With r2SCAN+SOC, we obtain for Ti3GaC (Pm-3m) (+1.5% biaxial strain in the (001) plane) a mean atomic volume of 15 Å³/atom.

Calculations on YGe3 (I4/mmm) (on the lattice of YSi3) with MACE-MPA-0 (machine-learned potential) yield a bulk elastic modulus of 164 GPa.

In experiments on KUO3 (Pm-3m), the ordered moment is 0.2 μB (for U, roughly, at a low temperature, by neutron diffraction, on a powder). With LDA+U, we obtain for perovskite KUO3 a maximum atom-resolved spin moment of 1.066 μB.

Calculations on PdAu6Al (P4/mmm) with r²SCAN (remark: doubtful: it includes the strain energy of another functional's geometry) yield a ΔHf of -0.1 eV per atom.

Calculations on C6H2F4 (P21/c) (at 8 GPa) with DD-RSH-CAM yield a computed band gap of 6.4 eV.

With HSE06, we obtain for Sc4AgNi2Mg (R-3m) a computed band gap of 0.0 eV.

With MS-PBEl, we obtain for Lu2NiIrAl4 (Amm2) (-1.5% biaxial strain in the (010) plane) a mean density of states in a window of roughly ±0.2 eV centred on EF of 0.531 states/eV per atom.

With PBEsol0, we obtain for MgGeSbAs (C2) (C2 order with 67% unlike pairs) a computed band gap of 1.5 eV.

Calculations on Ga2Al2AsSb3 (Pmm2) (Pm order) with r2SCAN50 (remark: doubtful: it includes the strain energy of another functional's geometry) yield an energy relative to the Pmm2 ordering of 1.026 meV/atom.

Experiment gives AgGaS2 (I-42d) a volume of 21.15 Å³/atom (diffraction). With r²SCAN, we obtain for AgGaS2 (R-3m) a mean atomic volume of 20 Å³/atom.

Calculations on MnPt2Sb (Fm-3m) with PBEsol yield a minimum optical phonon frequency ω_min at the Γ point (imaginary modes negative) of 62.33 cm-1.

Calculations on CuBSSe (Cc) with PBEsol yield a computed minimum direct band gap of 1.288 eV.

Calculations on Y3RuSn3Ge2 (P-62m) (-0.75% uniaxial strain along [1-100]) with r²SCAN yield a mean atomic volume of 23 Å³/atom.

With PET-OMat-S (machine-learned potential), we obtain for Ta2FeIr2NiZn2 (P-4m2) a ΔHf of -0.4 eV per atom.

With MACE-MPA-0 (machine-learned potential), we obtain for SrCo2GeP (Cm) a polycrystalline shear wave velocity of 2.491 km/s and a θD from elastic constants of 319.2 K.

With r²SCAN, we obtain for TiNbCo6 (Fm-3m) a bulk elastic modulus of 247 GPa.